[r²SCANh] Be2Sn2As3P [C2]: formation energy per atom = -0.27 eV atom⁻¹
[DFT-HSE06] ordered Hg0.2Cd0.8Te [#160]: calculated direct gap Eg^dir = 1.03 eV, calculated band gap including spin-orbit coupling = 0.73 eV; vs expt.: Hg0.2Cd0.8Te (alloy, F-43m): band gap = 1.05 eV (300 K, optical transmission)
[HSE06 with spin-orbit coupling] Mg2AsN3 [#36]: Rashba character of the spin texture around the conduction band minimum in HSE06 = 0.00 %
[DFT-HSE06] K2Al2Te3S [#5]: highest Γ-point phonon frequency without LO–TO splitting (HSE06) = 429 cm-1, HSE06 integrated intensity of the strongest infrared band = 788 km/mol per formula unit, volume-normalized sum of all IR mode intensities calculated with HSE06 = 9.41 km/mol per Å³, fraction of the total IR intensity in the strongest line (HSE06) = 31 %, position of the strongest IR peak (HSE06) = 429 cm-1
[G0W0 with spin-orbit coupling] RuMo2Se4 [#2]: calculated band gap = 0.93 eV; vs expt.: RuMo2Se4 (Chevrel phase, R-3): band gap = 1.3 eV
[strained cells' stresses (r²SCAN)] Ag2HgGeSe2S2 [#5]: AMSET input longitudinal modulus = 67 GPa
[an optimally tuned hybrid (PBE-based, with a spin-orbit correction)] MgSiAsP [#9]: calculated lowest direct band gap minus fundamental band gap from the optimally tuned hybrid = 0.00 eV
[Boltzmann equation in r²SCAN+rVV10] Na2GeP2 [#72]: average relative linewidth ⟨Γ/ω⟩ at room temperature from the r2SCAN phonon Boltzmann equation = 9.10 %
[r²SCAN+rVV10] AgIn2AsTe2 [#9], (22-1)-oriented surface: surface energy per unit area = 0.52 J/m^2
[DFT-r2SCAN] ordered In0.5Al0.5P [#115]: density = 3.68 g/cm3, formation energy with respect to competing phases = 14 meV atom⁻¹, cohesive energy = 3.74 eV atom⁻¹
[DFT-r2SCAN] AlTaO4 [C2/m]: aa component of the lattice thermal conductivity tensor at room temperature (BTE with r2SCAN force constants) = 15.01 W m⁻¹ K⁻¹, κph(300 K) parallel to b from the Peierls–Boltzmann equation at the r²SCAN level = 23.00 W m⁻¹ K⁻¹, lattice thermal conductivity κL in the c direction at room temperature from the phonon BTE with the r2SCAN functional = 15.43 W m⁻¹ K⁻¹, phonon mean free path at which the normalized cumulative κL reaches 0.5 (BTE with r2SCAN, T = 300 K) = 101.0 nm, isotopically pure average lattice thermal conductivity at room temperature (r2SCAN, BTE) = 17.85 W m⁻¹ K⁻¹, proportion of heat-carrying phonon scattering due to four-phonon interactions in an r2SCAN BTE calculation at room temperature = 3.0 %; vs expt.: thermal conductivity = 3.9 W/(m K) (polycrystal, 94.5% dense, 298 K, laser flash with DSC heat capacity)
[DFT-r2SCAN] NaMn2(PO4)(P2O7) [#15]: largest atomic magnetic moment = 3.24 μ_B, magnetization = 0.00 T, min(E_non-FM) − EFM = -3 meV per magnetic atom